Computed values

## MgPbSe2 (P-3m1)
r²SCAN results
remark: doubtful
mean lattice thermal conductivity at 300 K: 1.453 W/(m K)
lattice thermal conductivity across the c axis at 300 K: 1.377 W/(m K)
lattice thermal conductivity along the c axis at 300 K: 1.605 W/(m K)
mean lattice thermal conductivity at 300 K with a single isotope of each element: 1.458 W/(m K)

## ordered In0.75Al0.25As (P-4m2, tetragonal)
PET-OMat-S (machine-learned potential) results
mean lattice thermal conductivity at 300 K: 13.93 W/(m K)
lattice thermal conductivity across the c axis at 300 K: 15.15 W/(m K)
lattice thermal conductivity along the c axis at 300 K: 11.48 W/(m K)
mean lattice thermal conductivity at 300 K with a single isotope of each element: 13.94 W/(m K)

## α-GeTe (R3m, rhombohedral)
GGA-PBEsol results
remark: doubtful: two programs disagree under PBEsol
mean lattice thermal conductivity at 300 K: 4.221 W/(m K)
lattice thermal conductivity across the c axis at 300 K: 4.554 W/(m K)
mean lattice thermal conductivity at 300 K with a single isotope of each element: 4.327 W/(m K)
experimental value: thermal conductivity = 8 W/(m K) (300 K), thermal conductivity = 1.75 W/(m K) (polycrystal, 295 K, less the electrons' part, laser flash)

## HfSiO4 (I41/amd, tetragonal)
r²SCAN results
mean lattice thermal conductivity at 300 K: 20.18 W/(m K)
lattice thermal conductivity across the c axis at 300 K: 19.54 W/(m K)
lattice thermal conductivity along the c axis at 300 K: 21.45 W/(m K)
mean lattice thermal conductivity at 300 K with a single isotope of each element: 20.32 W/(m K)
experimental value: thermal conductivity = 13.3 W/(m K) (polycrystal, 97.6% dense, 303 K, laser flash and hot disk), thermal conductivity = 11 W/(m K) (polycrystal, 295 K)

## rhombohedral Al4C3 (R-3m, rhombohedral), +1.2% uniaxial deformation along [11-20]
PET-OMAD-S (machine-learned potential) results
mean lattice thermal conductivity at 300 K: 19.72 W/(m K)
lattice thermal conductivity across the c axis at 300 K: 20.91 W/(m K)
lattice thermal conductivity along the c axis at 300 K: 17.34 W/(m K)
mean lattice thermal conductivity at 300 K with a single isotope of each element: 19.76 W/(m K)

## ordered Mg0.75Cd0.25Se (P-43m, cubic)
GGA-PBEsol results
mean lattice thermal conductivity at 300 K: 7.166 W/(m K)
mean lattice thermal conductivity at 300 K with a single isotope of each element: 7.420 W/(m K)

## Ba2CaMg6Sb6 (P-31m)
r²SCAN results
mean lattice thermal conductivity at 300 K: 3.452 W/(m K)
lattice thermal conductivity across the c axis at 300 K: 3.555 W/(m K)
lattice thermal conductivity along the c axis at 300 K: 3.248 W/(m K)
mean lattice thermal conductivity at 300 K with a single isotope of each element: 3.489 W/(m K)

## ZnYPO (P4/nmm, tetragonal)
PET-OMAD-S (machine-learned potential) results
mean lattice thermal conductivity at 300 K: 6.498 W/(m K)
lattice thermal conductivity across the c axis at 300 K: 8.330 W/(m K)
lattice thermal conductivity along the c axis at 300 K: 2.834 W/(m K)
mean lattice thermal conductivity at 300 K with a single isotope of each element: 6.573 W/(m K)